Calculated properties

Ta2WMo2O14 (R-3m) by r2SCAN+rVV10 => net magnetic moment μ 0.00 μ_B/atom
zinc blende GeSi (F-43m) by r2SCAN => density 3.92 g/cm³, atomization energy per atom 4.26 eV per atom
magnesium aluminum oxide (Mg3Al14O24) (Cm) by HSE06 => theoretical E_g^dir 6.59 eV
TiCuSn intermetallic (P63mc) by r2SCAN => bulk elastic modulus 102 GPa
yttrium gallium telluride (Y5GaTe5) (C2/m), (010) facet by r2SCAN+rVV10 => surface formation energy 0.58 J m-2
NaLaSiO4 (Pnma) by an estimate of Ce³⁺'s light (PBEsol ΔSCF and a learned potential's force constants, scaled to measurement) => est. Ce(III) 5d-to-4f transition energy in emission 3.15 eV
GdSiSe3 (P21/c) by r2SCAN (remark: the magnetic order is undecided) => max. atomic moment 7.00 μB, μ_0M 0.00 T, energetic preference for ferromagnetism over the lowest-lying alternative ordering -1 meV per magnetic atom
cadmium zinc beryllium sulfide (CdZn2Be2S5) (P1) by r2SCAN+rVV10 => net magnetic moment μ 0.00 μ_B/atom